Simulation summary

BaAg2S2 (P-3m1, no. 164)
functional: HSE06 hybrid DFT
calculated least direct gap: 1.96 eV

SnIBr (Pnma, no. 62)
functional: HSE06 hybrid DFT
calculated least direct gap: 3.06 eV

ordered Mg0.5Cd0.5S (F-43m, no. 216)
functional: HSE06 hybrid DFT
calculated least direct gap: 3.04 eV

perovskite ScYO3
functional: HSE06 hybrid DFT
calculated least direct gap: 6.33 eV

ZnCaOS (P6_3mc, no. 186)
functional: HSE06 hybrid DFT
calculated least direct gap: 4.04 eV
lab value: band gap = 4.27 eV (powder, diffuse reflectance)

K3SbS3 (P6_3, no. 173)
functional: DFT (PBE)
calculated least direct gap: 2.74 eV

AlKTe2 (I-42d, no. 122)
functional: HSEsol
calculated least direct gap: 2.99 eV
density: 3.78 g/cm³
energy above competing phases: 39 meV/atom

GaAlO3 (P63/mmc)
functional: HSE06 hybrid DFT
calculated least direct gap: 5.10 eV
density: 5.07 g/cm³
energy above competing phases: 52 meV/atom
lab value: GaAlO3 (alloy, R-3c): band gap = 6.45 eV (film, XPS energy-loss onset)

BaCaNH (P4/nmm)
functional: HSE06 hybrid DFT
calculated least direct gap: 2.35 eV

Bi3LiO4Cl2 (Amm2, no. 38)
functional: HSE06 hybrid DFT
calculated least direct gap: 3.95 eV

VLiN2 (Pna2_1, no. 33)
functional: HSE06 hybrid DFT
calculated least direct gap: 2.75 eV
density: 3.21 g/cm³

Sr4SiIBr3 (C2/m, no. 12)
functional: r2SCAN meta-GGA
calculated least direct gap: 0.61 eV

NiSiSe (P2_13, no. 198)
functional: r2SCAN meta-GGA
calculated least direct gap: 0.54 eV

β-BiCsS2
functional: HSE06 hybrid DFT
calculated least direct gap: 2.08 eV
lab value: band gap = 1.43 eV (β, CsSbS2 type)

TaSrKO4 (P1, no. 1)
functional: HSE06 hybrid DFT
calculated least direct gap: 5.29 eV
density: 4.93 g/cm³

MoVRbCl6 (P3m1, no. 156)
functional: HSE06 hybrid DFT
calculated least direct gap: 2.78 eV
density: 2.68 g/cm³